We ran PBEsol on the indium aluminum arsenide In7AlAs8 (Pmm2, no. 25) ((001) plane strained biaxially by +3%) and found that its cell volume per atom is 28.2 Å³ per atom. When C2O10Si3 (C2, no. 5) is calculated with PBE, the formation energy per atom is -2.01 eV/atom. When the magnesium cadmium zinc oxide MgCdZn2O4 (Pmm2, no. 25) is calculated with MACE-MPA-0 (machine-learned potential), the G_Hill is 33.92 GPa, the VRH Young's modulus is 92.15 GPa, the Poisson's ratio ν_H in the Hill approximation is 0.358, the speed of sound (longitudinal, polycrystalline) is 5.459 km s⁻¹, the transverse sound velocity v_t of the polycrystalline aggregate is 2.564 km s⁻¹ and the Debye characteristic temperature from elastic data is 362.3 K. We ran r2SCAN on Ge3Si2Sn (I-4m2, no. 119) and found that its electron band mass is 0.10 m0. When CoPt intermetallic (Pmma, no. 51) is calculated with EAM (force field), the bulk elastic modulus is 225 GPa. When CdGeSb2Se5 (P3m1, no. 156) ((0001) biaxial strain, ε_∥ = +1%, ε_⊥ = 0) is calculated with HSE06@PBE (remark: doubtful: the step to a band edge, which was taken from another method's bands, may not hold here), the calculated lowest direct band-gap energy E_dir is 0.559 eV. We ran PW91 on Mn2ReCSn (P4/mmm) and found that its magnetic moment is 0.57 μB/atom. We ran revPBE on F2HfN2Sn (P-4m2, no. 115) and found that its formation energy per atom is -1.62 eV/atom. When BiGeS7Sb3 (P3m1, no. 156) (at p = 2 GPa) is calculated with LDA, the calculated bandgap is 0.17 eV. When the aluminum gallium nitride Al3GaN4 (Pm, no. 6) is calculated with HSE06, the calculated lowest direct band-gap energy E_dir is 4.740 eV. Experimentally, Al3GaN4 (alloy, P63mc) has a band gap of 5.2 eV (film, doped, 295 K, photoluminescence). When RhCo intermetallic (P3m1, no. 156) is calculated with MACE-MPA-0 (machine-learned potential), the lowest Γ-point phonon frequency excluding acoustic modes (imaginary reported as negative) is 90.22 cm-1. We ran AM05 on cubic perovskite O3SrTi (at p = 16 GPa) and found that its calculated bandgap is 1.91 eV. When O3SrTi (perovskite, Pm-3m) at ambient pressure is measured, the band gap is 3.3 eV. We ran PBEsol on orthorhombic TiNiSi (Pnma) (-0.5% biaxial strain in the (010) plane) and found that its calculated bandgap is 0.00 eV. We ran PBE on the indium antimonide InSb (F-43m, no. 216) (lattice parameters set to GaSb values) and found that its Poisson's ratio ν_H in the Hill approximation is 0.404, its speed of sound (longitudinal, polycrystalline) is 4.107 km s⁻¹, its transverse sound velocity v_t of the polycrystalline aggregate is 1.647 km s⁻¹ and its Debye characteristic temperature from elastic data is 178.7 K. When unstrained InSb (sphalerite, F-43m) is measured, the Poisson's ratio is 0.27. When unstrained InSb (zincblende, F-43m) is measured, the Debye temperature is 200 K (0 K). We ran TPSS on BiTiO3 (Pm-3m) and found that its density of electronic states g(E) within roughly 0.2 eV on either side of the Fermi level is 0.452 states/eV per atom. When P2SbW2 (P63/mmc, no. 194) is calculated with LDA (VWN), the calculated bandgap is 0.00 eV. We ran WC on W6CoCu (Pm-3) and found that its spin polarization around the Fermi energy is -22.43 % and its largest on-site spin moment is 0.834 Bohr magnetons. We ran rev-vdW-DF2 on the zirconium oxide ZrO2 (I4/m, no. 87) and found that its cell volume per atom is 14.5 Å³ per atom. In experiments on ZrO2 (P21/c), the volume is 11.74 Å³/atom (diffraction). When the ruthenium cobalt silicide RuCo2Si6 (P-3m1, no. 164) ((11-20) plane strained biaxially by +2%) is calculated with PBE, the density of electronic states g(E) within roughly 0.2 eV on either side of the Fermi level is 0.389 states/eV per atom. We ran rev-vdW-DF2 on AsP (Cmc21, no. 36) and found that its unit-cell edge length a is 3.558 Å, its unit cell dimension b is 10.77 Å, its c-axis length is 4.376 Å, its ρ is 4.194 g/cm3 and its average distance from each atom to its closest neighbor is 2.394 Å. When AsInPSb (Pmm2, no. 25) is calculated with revTPSS, the calculated bandgap is 0.00 eV. When the titanium tin sulfide TiSnS4 (P2/m, no. 10) (lattice parameters set to ZrSnS4 values) is calculated with PBE, the density of electronic states g(E) within roughly 0.2 eV on either side of the Fermi level is 0.186 states/eV per atom. When KBiO2 (R-3m) (at 10 GPa) is calculated with PET-MAD-S 1.6 (machine-learned potential), the lowest Γ-point phonon frequency excluding acoustic modes (imaginary reported as negative) is 62.80 cm-1. When InSbTe2 (I4/mcm) is calculated with PBEsol (remark: doubtful), the density of electronic states g(E) within roughly 0.2 eV on either side of the Fermi level is 0.361 states/eV per atom. We ran rigid-ion Morse (force field) on Zr3GeO8 (Cmmm) and found that its bulk elastic modulus is 265 GPa. When Al3As5Ga3Sb (P3m1, no. 156) is calculated with LDA, the calculated bandgap is 0.00 eV. When the tin antimonide Sn3Sb2 (Pn-3m, no. 224) is calculated with r2SCAN (remark: doubtful: the k-mesh, or the interpolation on it, may be too coarse), the density of electronic states g(E) within roughly 0.2 eV on either side of the Fermi level is 0.329 states/eV per atom. When CdSSeZn (P3m1, no. 156) ((0001) plane strained biaxially by -2.25%) is calculated with LDA, the unit-cell edge length a is 3.865 Å, the c-axis length is 6.749 Å, the ρ is 5.493 g/cm3, the average distance from each atom to its closest neighbor is 2.382 Å, the distance from zinc to the closest atom in its first coordination shell is 2.337 Å and the distance from Zn to its farthest first-shell neighbor is 2.394 Å. When the iron nickel oxide FeNiO2 (C2/m, no. 12) is calculated with PBEsol (remark: doubtful), the density of electronic states g(E) within roughly 0.4 eV on either side of the Fermi level is 0.765 states/eV per atom. When the tin sulfide SnS (P63/mmc, no. 194) is calculated with rev-vdW-DF2, the bulk elastic modulus is 50 GPa. Measurements on SnS (Pnma) find a bulk modulus of 38.68 GPa (polycrystal, 97% dense, ultrasonic speeds). We ran PET-OMat-S (machine-learned potential) on PdAl2Sn2 intermetallic (P-3m1, no. 164) and found that its G_Hill is 13.26 GPa, its VRH Young's modulus is 37.17 GPa, its second-order elastic constant C11 is 98.14 GPa, its second-order elastic constant C12 is 71.11 GPa, its second-order elastic constant C13 is 45.92 GPa and its second-order elastic constant C33 is 69.16 GPa. We ran Stillinger-Weber (force field) on Cd2SSe (P-4m2, no. 115) ((001) plane strained biaxially by +4.5%) and found that its elastic strain energy is 31.80 meV atom⁻¹ and its ⟨σ_∥⟩ (tension positive) is 4.079 GPa.